{"formula": "Fe3Ni2(001) slab", "sg": "C2/m, no. 12", "case": "5.5 Å film", "xc": "MACE-MPA-0 (machine-learned potential)", "surface energy γ [J/m2]": 2.07}
{"formula": "ordered Si0.5Ge0.5", "sg": "Pmm2, no. 25", "xc": "rVV10", "calculated electronic band gap [eV]": 0.48, "expt.": "Si0.5Ge0.5 (alloy, amorphous): optical gap 1.43 eV (film, hydrogenated a-Si,Ge:H, about 50 at.% Ge, magnetron sputtered, Tauc plot)"}
{"formula": "beta-trilithium nitride", "case": "H(i)^×, 24-atom cell", "xc": "DFT-PBEsol", "remark": "doubtful: the moment doesn't fit the electron count, so bands are partly filled on this k-mesh", "calculated maximum gap around the Fermi energy [eV]": 0.813, "calculated energy gap between occupied and unoccupied states [eV]": 0.000, "expt.": "undoped Li3N (P6/mmm): band gap 2.2 eV (300 K)"}
{"formula": "Wells' salt (CsAuCl3)", "case": "Zn(Au) (4-fold site), 1 in 6", "xc": "DFT-PBE", "lattice parameter a [angstrom]": 7.677, "c lattice constant [angstrom]": 11.09, "average of the 4 shortest interatomic distances from the doping site [angstrom]": 2.426, "lattice volume change on a per-atom basis [%]": -0.388}
{"formula": "ScTe2Sb3Se", "sg": "R3m", "case": "(11-20) surface, 4.2 Å film", "xc": "DFT-PBE", "mean nearest-neighbour distance [angstrom]": 2.734, "film thickness (nucleus to nucleus) [angstrom]": 4.728, "shortest nearest-neighbor distance [angstrom]": 2.618}
{"formula": "matlockite-type BaFI(100) slab", "case": "9.2 Å film", "xc": "DFT-PBEsol", "ionization potential (IP) [eV]": 5.22}
{"formula": "ordered K0.5Na0.5I", "sg": "R-3m, no. 166", "xc": "PET-OMat-S (machine-learned potential)", "average volume per atom [Å3/atom]": 40.3}
{"formula": "TiWO5(100) slab", "sg": "Pmn21, no. 31", "case": "5.7 Å film", "xc": "WC", "electron affinity χ [eV]": 5.47}
{"formula": "MoCr2Si6", "sg": "C222, no. 21", "case": "vanadium replacing molybdenum, 1 in 4", "xc": "DFT-PBE", "calculated energy gap between occupied and unoccupied states [eV]": 0.000}
{"formula": "hcp Al", "sg": "P63/mmc", "case": "(10-10) surface, 7.4 Å film", "xc": "PW91", "remark": "doubtful", "electronic density of states near the Fermi level (within about 0.2 eV) [states/eV per atom]": 0.419}
{"formula": "HfZr2TiSi4", "sg": "Pm", "case": "neutral Si interstitial, 32-atom cell", "xc": "DFT-PBE", "electronic density of states near the Fermi level (within about 0.4 eV) [states/eV per atom]": 0.374}
{"formula": "CoNiAl2", "sg": "P4/mmm", "xc": "DFT (LDA)", "remark": "doubtful", "Debye temperature from elastic wave velocities [K]": 515.8}
{"formula": "MoRuSi(110) slab", "sg": "F-43m, no. 216", "case": "6.1 Å film", "xc": "DFT-r2SCAN", "electronic density of states near the Fermi level (within about 0.2 eV) [states/eV per atom]": 0.756}
{"formula": "scandium trichloride", "case": "sheet", "xc": "r²SCAN+D3(BJ)", "ionization potential (IP) [eV]": 8.61}
{"formula": "CsCl-type CoSi", "sg": "Pm-3m", "case": "Fe substituting for Co, 1 in 16", "xc": "rSCAN", "remark": "doubtful: it includes the strain energy of another functional's geometry", "substitution energy E_sub [eV]": -0.17}
{"formula": "chalcopyrite-type LiPN2(110) slab", "case": "6.4 Å film", "xc": "DFT-PBE", "surface energy γ [J/m2]": 1.82}
{"formula": "Sc3AlN4", "sg": "C2/m", "case": "(010) surface, 4.6 Å film", "xc": "DFT-PBEsol", "calculated electronic band gap [eV]": 0.34}
{"formula": "ordered Cd0.5Mg0.25Zn0.25S0.5Se0.5", "sg": "Fmm2, no. 42", "xc": "PET-OMat-S (machine-learned potential)", "formation enthalpy [eV atom⁻¹]": -0.83}
{"formula": "Pb2SSe", "sg": "R-3m", "case": "neutral Se vacancy, 28-atom cell, from the pure elements", "xc": "DFT-r2SCAN", "remark": "doubtful: it includes the strain energy of another functional's geometry", "defect formation energy [eV]": 2.68}
{"formula": "rutile germanium(IV) oxide", "sg": "P42/mnm, no. 136", "xc": "DFT (LDA)", "remark": "doubtful: it includes the strain energy of another functional's geometry", "formation enthalpy [eV atom⁻¹]": -1.98, "expt.": "formation enthalpy -580.1 kJ/mol (298.15 K)"}
{"formula": "ordered Cd0.6Hg0.2Zn0.2Te(010) slab", "sg": "Cm, no. 8", "case": "9.1 Å film", "xc": "DFT-PBE", "electron affinity χ [eV]": 3.83}
{"formula": "LiCrSSe(11-20) slab", "sg": "R3m, no. 160", "case": "7.2 Å film", "xc": "DFT-PBE", "surface energy γ [J/m2]": 0.75}
{"formula": "ordered Ge2.5Si0.5N4", "sg": "R-3m, no. 166", "case": "Al(Ge) (4-fold site), 1 in 10", "xc": "DFT-PBEsol", "remark": "doubtful", "total spin magnetic moment of the cell [μ_B]": 0.199, "largest single-site spin moment (m_max) [μ_B]": 0.027}
{"formula": "θ-aluminum(III) oxide", "xc": "PBE+D3(BJ)", "remark": "doubtful: it includes the strain energy of another functional's geometry", "formation enthalpy [eV atom⁻¹]": -3.03, "expt.": "Al2O3 (corundum, R-3c): formation enthalpy -1675.7 kJ/mol, or -3.4735 eV/atom (single crystal, 298.15 K, combustion calorimetry)"}
{"formula": "Ga13C2", "sg": "R-3m", "xc": "DFT-PBEsol", "average volume per atom [Å3/atom]": 19.9}
{"formula": "PrHg2Cd", "sg": "Fm-3m, no. 225", "xc": "LDA (VWN)", "remark": "not the ground state", "electronic density of states near the Fermi level (within about 0.4 eV) [states/eV per atom]": 2.282, "spin polarization near the Fermi level [%]": 80.75, "largest single-site spin moment (m_max) [μ_B]": 2.129}
{"formula": "MgSn5O6", "sg": "Pm", "xc": "PBE+D3(BJ)", "reciprocal of the direction-averaged inverse hole effective mass [m0]": 0.999}
{"formula": "hafnium diboride", "sg": "P-3m1, no. 164", "case": "La(Hf), 1 in 18", "xc": "DFT-r2SCAN", "lattice parameter a [angstrom]": 3.152, "c lattice constant [angstrom]": 3.533, "average of the 12 shortest interatomic distances from the doping site [angstrom]": 2.615, "lattice volume change on a per-atom basis [%]": 2.543}
{"formula": "ordered Mg0.5Zn0.5Te0.75Se0.25", "sg": "R3m, no. 160", "xc": "optB88-vdW", "calculated electronic band gap [eV]": 0.61}
{"formula": "beta-tritin tetranitride(0001) slab", "sg": "P63/m, no. 176", "case": "5.2 Å film", "xc": "DFT-PBEsol", "remark": "doubtful: the gap is so narrow that the bands may be crossed or inverted", "calculated electronic band gap [eV]": 0.06, "expt.": "bulk Sn3N4 (γ, spinel, Fd-3m): band gap 1.55 eV"}
{"formula": "InGa3As3Sb", "sg": "Cm", "case": "(010) surface, 10.4 Å film", "xc": "PBE+D3", "remark": "doubtful: it includes the strain energy of another functional's geometry", "surface energy γ [J/m2]": 0.64}
{"formula": "Zr2GaBi(010) slab", "sg": "Amm2, no. 38", "case": "7.8 Å film", "xc": "DFT-PBEsol", "work function Φ [eV]": 3.92}